First-principles data

According to DFT-r2SCAN, Y₂FeAl₃ intermetallic (R3̄m) has an average volume per atom of 19.4 Å^3/atom.
At the DFT-r2SCAN level, MgTiPd intermetallic (P4/nmm) shows an average volume per atom of 17.1 Å^3/atom.
At the DFT-r2SCAN level, YSc2MgAu4 (R-3m) shows an average volume per atom of 20.0 Å^3/atom.
According to DFT-r2SCAN, Ti₃Fe₂₀B₆ (titanium iron boride) (Fm3̄m) has an average volume per atom of 10.7 Å^3/atom.
According to r2SCAN+rVV10, CaAuBi intermetallic (F4̄3m) has an average volume per atom of 27.0 Å^3/atom. When it is measured, the volume is 26.80 Å³/atom (diffraction).
According to r2SCAN+rVV10, C₂H₇N₉O₃ (P1̄) has an average volume per atom of 8.7 Å^3/atom.
According to r2SCAN+rVV10, LiAuBr₂ (lithium gold bromide) (R3̄m) has an average volume per atom of 25.1 Å^3/atom.
According to DFT-r2SCAN, SrLa₃Rh₄O₁₂ (strontium lanthanum rhodium oxide) (Pm) has an average volume per atom of 12.4 Å^3/atom.
According to r2SCAN+rVV10, K₃SmAc₂Te₆ (potassium samarium actinium telluride) (C2/m) has an average volume per atom of 39.2 Å^3/atom.
According to DFT-r2SCAN, Ta₂MoIr intermetallic (Fm3̄m) has an average volume per atom of 16.3 Å^3/atom.
At the DFT-r2SCAN level, Ti₅Zn₂C₃ (titanium zinc carbide) (R3̄m) shows an average volume per atom of 13.0 Å^3/atom.
At the DFT-r2SCAN level, Pd₅Ag₅Au₂ intermetallic (C2/m) shows an average volume per atom of 16.2 Å^3/atom.
At the r2SCAN+rVV10 level, Rb₂GdCl₅ (rubidium gadolinium chloride) (Pnma) shows an average volume per atom of 28.4 Å^3/atom.
At the r2SCAN+rVV10 level, C₂₄H₂₀N₄ (I4̄2m) shows an average volume per atom of 9.1 Å^3/atom. Experimentally, it has a volume of 9.42 Å³/atom (120 K, diffraction).
According to DFT-r2SCAN, MgNiRhSb (magnesium nickel rhodium antimonide) (F4̄3m) has an average volume per atom of 15.1 Å^3/atom.
At the r2SCAN+rVV10 level, YSbSe₃ (R3̄) shows an average volume per atom of 28.8 Å^3/atom.